DFT results

[r2SCAN] body-centered cubic Mo: volume = 15.7 Å³ per atom; vs experiment: volume 15.57 Å³/atom (diffraction)
[PBE] In2GaN3 [P-3m1] (remark: doubtful: the gap is so narrow that the bands may be crossed or inverted): calculated band gap = 0.05 eV
[PBEsol] intermetallic NaSn [P4/mmm], at the lattice parameters of NaBi (remark: doubtful: the k-mesh, or the interpolation on it, may be too coarse): density of states within about 0.2 eV of the Fermi level = 0.498 states/eV per atom
[EAM (force field)] CoAl3 [P4/mmm]: elastic constant C44 = 47.00 GPa, Poisson's ratio (Hill average) = 0.310
[non-SCC DFTB (tight binding)] cubic BN, -2.4% uniaxial strain parallel to [110]: electron effective mass = 0.50 electron masses
[SCAN] cubic BaCl2: electron effective mass = 0.95 electron masses
[MACE-MPA-0 (machine-learned potential)] InBP2 [R-3m]: lowest optical phonon at the zone centre (negative if imaginary) = -305.7 cm⁻¹
[PBEsol] TaAlRu2 [P4/mmm]: formation energy = -0.65 eV per atom
[MACE-MPA-0 (machine-learned potential)] lithium antimonide Li3Sb [Fm-3m], -1.5% uniaxial strain parallel to [111]: energy relative to the unstrained cell = 1.247 meV/atom, uniaxial stress, positive in tension = -1.533 GPa
[PBEsol] chalcopyrite CuGaSe2 [I-42d] (remark: without LO-TO splitting): highest zone-center phonon = 243 cm⁻¹; vs experiment: highest zone-centre phonon 273 cm⁻¹ (chalcopyrite, single crystal, E mode, Raman)
[PBEsol] AuGa2 [Fm-3m]: lattice constant a = 6.087 Å, density = 9.906 g/cm³, mean distance to the nearest neighbour = 2.636 Å, mean distance from Ga to its 4 nearest neighbours = 2.636 Å; vs experiment: a = 6.06 Å (C1 (fluorite or antifluorite type))
[PBEsol] Al1 B2 N3 [I-4m2]: lowest optical phonon at the zone centre (negative if imaginary) = 330.0 cm⁻¹, mean lattice thermal conductivity at 300 K = 190.6 W/(m K), lattice thermal conductivity across the c axis at 300 K = 220.0 W/(m K), mean lattice thermal conductivity at 300 K with a single isotope of each element = 203.7 W/(m K)
[PBEsol] ordered Sc0.5In0.5N [P-4m2], +1.2% uniaxial strain parallel to [001] (remark: without LO-TO splitting): highest zone-center phonon = 592 cm⁻¹
[PET-MAD-S 1.6+D3(BJ) (machine-learned potential)] As1 B3 N2 [I-4m2], -2% uniaxial strain parallel to [100]: mean lattice thermal conductivity at 300 K = 42.78 W/(m K), lattice thermal conductivity across the c axis at 300 K = 54.27 W/(m K), mean lattice thermal conductivity at 300 K with a single isotope of each element = 44.43 W/(m K)
[PBEsol] intermetallic CsAu [Pm-3m], at p = 1.5 GPa: Poisson's ratio (Hill average) = 0.315, longitudinal speed of sound in a polycrystal = 2.072 km/s, transverse speed of sound in a polycrystal = 1.077 km/s, elastic Debye temperature = 111.9 K; vs experiment: CsAu (CsCl type, Pm-3m) at ambient pressure: Debye temperature 72 K (4.2 K, from recoil-free fraction relative to metallic Au, at 1 bar, 197Au Mössbauer spectroscopy)
[PBE] barium copper sulfide BaCu2S2 [I4/mmm], (001)-plane biaxial strain: +3%: volume = 20.0 Å³ per atom; vs experiment: unstrained BaCu2S2 (Pnma): volume 19.67 Å³/atom (diffraction)
[PBEsol] perovskite KVF3 (remark: not the ground state): calculated band gap = 0.58 eV
[LDA] hafnium titanium nitride Hf2TiN3 [P-3m1]: volume = 10.4 Å³ per atom
[PBE] intermetallic TiTaNb2 [Fm-3m]: calculated band gap = 0.00 eV
[LDA] ordered GaP0.5Sb0.5 [I-42d], at the lattice parameters of Ga2PAs: calculated smallest direct gap = 0.960 eV
[PBEsol] yttrium scandium gallium nitride YScGaN3 [P3m1], (0001)-plane biaxial strain: -1.5%: strain normal to the (0001) plane = 0.790 %
[HSE06] omeiite (OsAs2) [Pnnm]: calculated band gap = 1.32 eV; vs experiment: optical gap 0.9 eV (298 K, approximate, diffuse reflectance)
[EDIP (force field)] 3C-SiC [F-43m], -2.4% uniaxial strain parallel to [110]: volume = 10.2 Å³ per atom; vs experiment: unstrained SiC (F-43m): volume 10.35 Å³/atom (diffraction)
[GFN1-xTB (tight binding)] 2H graphite (C), (0001)-plane biaxial strain: +0.5%: calculated band gap = 0.00 eV; vs experiment: unstrained C (graphite, P63/mmc): band gap 0.0 eV (0 K)